Computed values

According to HSE, InAl4Sb5 in Imm2 has a calculated lowest direct bandgap of 1.717 eV and a harmonic mean of the directional hole effective masses of 0.213 m0.

According to PET-OMat-S (machine-learned potential), δ-AuSn in P63/mmc (+2.4% biaxial strain in the (0001) plane, other dimensions held) has a total energy per atom referenced to zero strain of 11.69 meV per atom and a mean in-plane stress σ∥ (positive = tensile) of 3.135 GPa.

According to MACE-MPA-0 (machine-learned potential), PbAl2ZrO6 (lead aluminum zirconium oxide) in P-3m1, #164 has a lowest zone-center optical phonon frequency (negative if imaginary) of 55.94 cm-1.

At the PET-OMat-S (machine-learned potential) level, La2PtNiN (lanthanum platinum nickel nitride) in P4/mmm, #123 shows an elastic stiffness constant C44 of 19.64 GPa, a Poisson's ratio (Hill) of 0.368, a polycrystalline longitudinal elastic wave velocity vl of 3.988 km s⁻¹, a transverse sound velocity vt of the polycrystalline aggregate of 1.821 km s⁻¹ and a ΘD (elastic) of 225.8 K.

According to HSE, the Co-Hf-V compound Co4Hf3V in Im-3m, #229 has a net spin moment of 0.7 μB per atom.

At the GGA-PBEsol level, ordered BaS0.2Se0.8 in Immm, #71 (remark: doubtful) shows an effective mass of electrons of 0.41 m0.

According to HSE, Pb6CdSe7 (lead cadmium selenide) in I4/mmm, #139 has an average volume per atom of 29 Å^3/atom.

Measurements on unstrained Ca3SiO (Imma) find a band gap of 0.87 eV (powder, diffuse reflectance). At the ωB97X level, Ca3SiO in Imma (-1.2% uniaxial strain along [010]) shows a calculated band gap Eg of 4.0 eV.

According to r²SCAN+rVV10+SOC, TeSe3O8 in Ama2, #40 ([010] axis strained uniaxially by -3%) has a total energy per atom referenced to zero strain of 1.327 meV per atom and a σ (uniaxial, tension positive) of -0.986 GPa.

According to MACE-MPA-0 (machine-learned potential), Ca2SnTe3 (calcium tin telluride) in P-3m1, #164 has an average volume per atom of 33 Å^3/atom.

According to HSE12s, LaNiRuGe2 (lanthanum nickel ruthenium germanide) in I-4m2, #119 has a lowest zone-center optical phonon frequency (negative if imaginary) of 126.2 cm-1.

According to r²SCAN, the Sr-Al compound SrAl in Pm-3m, #221 has an average volume per atom of 31 Å^3/atom.